Computed values

compound	symmetry	experimental value	theory	remark	maximum zone-center phonon frequency (no LO-TO splitting) [cm⁻¹]
Mg2Si	Fm-3m	highest zone-centre phonon 266.9 cm⁻¹ (300 K, infrared-active TO mode)	PBEsol	without LO-TO splitting	282
Zr3SrBa2O9	P4/mmm, tetragonal	-	rigid-ion Morse (force field)	without LO-TO splitting	880
ordered In0.25Ga0.75Se	P3m1, trigonal	-	PET-OMAD-S+D3(BJ) (machine-learned potential)	without LO-TO splitting	300
ordered MnS0.5Te0.5	Cm, monoclinic	-	PET-OMat-S (machine-learned potential)	without LO-TO splitting	265
ScSbO4	Cmmm, orthorhombic	-	PBE	without LO-TO splitting	731
ordered Hf1.5Ti1.5N2	R32, rhombohedral	-	PET-OMat-S (machine-learned potential)	without LO-TO splitting	629
WTa2C3	C2/m, monoclinic	-	PET-OMAD-S (machine-learned potential)	without LO-TO splitting	714
NaSbO3	P4/mbm, tetragonal	-	MACE-MPA-0+D3(BJ) (machine-learned potential)	without LO-TO splitting	775